First-principles data

We ran DFT (r2SCAN) on CsPbI3 in P4/mbm, no. 127 and found that its volume is 49.5 Å³ per atom. Experiment gives CsPbI3 (Pnma) a volume of 44.51 Å³/atom (295 K, diffraction).
When K2CoNiF6 in Fm-3m, no. 225 is calculated with PBE+U, the lattice constant a is 8.180 Å.
When PbSi5C5Sn in Pm, no. 6 is calculated with DFT-PBEsol, the computed band gap is 0.00 eV.
We ran PET-OMat-S (machine-learned potential) on LiPt6Pd in P4/mmm, no. 123 and found that its formation energy is -0.24 eV per atom.
When WVC2 in Pmm2, no. 25 is calculated with MACE-MPA-0 (machine-learned potential), the shear modulus (Hill average) is 187.5 GPa and the Young's modulus (Hill average) is 486.1 GPa.
We ran DFT (LDA) on PtPdNi2 in Pmmm, no. 47 and found that its net magnetic moment is 0.52 μB per atom.
When CdSeO3 in Pnma, no. 62 (+1.12% [010]/[100] shear strain) is calculated with HSE06@PBE, the computed smallest direct gap is 4.733 eV.
When Nb3Br8 in R-3m (+2% biaxial strain in the (0001) plane, other dimensions held) is calculated with DFT (LDA), the energy relative to the unstrained cell is 7.500 meV/atom and the mean in-plane stress, positive in tension is 2.515 GPa.
We ran DFT-PBEsol on Ti2Ag in I4/mmm, no. 139 (same cell size and shape as Zr2Ag) and found that its mean distance to the nearest neighbour is 2.970 Å and its mean distance from the Ti site to its 12 nearest neighbours is 3.070 Å.
We ran DFT (LDA) on CsH2PO4 in P21/m (+2.25% shear strain between [001] and [010]) (remark: doubtful) and found that its hole mass (harmonic mean over directions) is 5.234 m_e.
When Mn2PtPd5 in P4/mmm, no. 123 ((110)-plane biaxial strain: +1.6%, cell clamped out of plane) is calculated with DFT-PBEsol, the mean distance to the nearest neighbour is 2.721 Å, the shortest distance from Pt to its first shell of neighbours is 2.721 Å and the longest distance from Pt to its first shell of neighbours is 2.765 Å.
We ran DFT-PBEsol on KLiH2S2 in P-4m2 (at 12 GPa) and found that its volume is 13.4 Å³ per atom.
We ran PET-OMAD-S (machine-learned potential) on chalcopyrite CuGaSe2 ((001)-plane biaxial strain: +1.6%, cell clamped out of plane) (remark: without LO-TO splitting) and found that its highest zone-center phonon frequency is 226 cm⁻¹. As measured, unstrained CuGaSe2 (chalcopyrite, I-42d) has a highest zone-centre phonon of 273 cm⁻¹ (single crystal, E mode, Raman).
When Tl2LaLuS4 in C2/m, no. 12 (same cell size and shape as Cs2LaLuS4) is calculated with DFT-PBE, the mean distance to the nearest neighbour is 2.824 Å and the mean distance from the Tl site to its 6 nearest neighbours is 3.538 Å.
When TiCoGe in P-62m, no. 189 is calculated with DFT-PBE, the volume is 13.8 Å³ per atom.
When LiMo3S6 in P-3m1, no. 164 (same cell size and shape as LiMo3Se6) is calculated with PBE+D3(BJ), the computed band gap is 0.00 eV.
We ran DFT (LDA) on PdNiSi in F-43m and found that its volume is 13.7 Å³ per atom.
When ScNbO4 in Cmmm, no. 65 is calculated with DFT-PBE, the lattice constant a is 6.703 Å, the lattice constant b is 6.919 Å, the lattice constant c is 3.134 Å, the density is 4.612 g/cm³, the mean distance to the nearest neighbour is 2.009 Å and the shortest distance from Sc to its first shell of neighbours is 2.091 Å.
When GeSi3 in R3m (at 4 GPa) is calculated with GW (G0W0@PBE), the computed smallest direct gap is 1.922 eV.
We ran PET-MAD-S 1.6 (machine-learned potential) on ordered ZnS0.625Se0.375 in P3m1, no. 156 and found that its formation energy is -0.95 eV per atom.
When TiRh in P4/nmm is calculated with DFT (LDA), the volume is 14.3 Å³ per atom. Experimentally, TiRh (P4/mmm) has a volume of 14.60 Å³/atom (diffraction).
We ran RPBE on AuSbS2 in R-3m, no. 166 (remark: doubtful: it includes the strain energy of another functional's geometry) and found that its formation energy is 0.14 eV per atom.
We ran DFT-PBEsol on ordered CdS0.5Te0.5 in P3m1, no. 156 (remark: without LO-TO splitting) and found that its highest zone-center phonon frequency is 260 cm⁻¹.
When ordered Al0.75In0.25N in Pmmm, no. 47 is calculated with DFT-PBEsol, the density is 5.515 g/cm³, the mean distance to the nearest neighbour is 2.051 Å, the lattice constant a is 2.966 Å, the lattice constant b is 4.255 Å, the lattice constant c is 6.007 Å and the mean distance from the Al site to its 6 nearest neighbours is 2.091 Å.